Computed values

Compound, Space group, Case, Theory, Result, measured
Bi2InO4F, C2/m, -0.8% biaxial strain in the (001) plane, HSE06, calculated band gap 3.4 eV, -
TaW2Mo8, C2/m, -, r2SCAN, formation energy -0.1 eV per atom, -
layered lithium chromium oxide, -, spins antiparallel between neighbouring (10-11) planes, r2SCAN, largest spin moment on one atom 2.775 μB, "LiCrO2 (R-3m): ordered moment 2.68 μB (for Cr, give or take 0.13)"
Ag2CaSnO4, P2/m, -, PBEsol, volume 14 Å³ per atom, -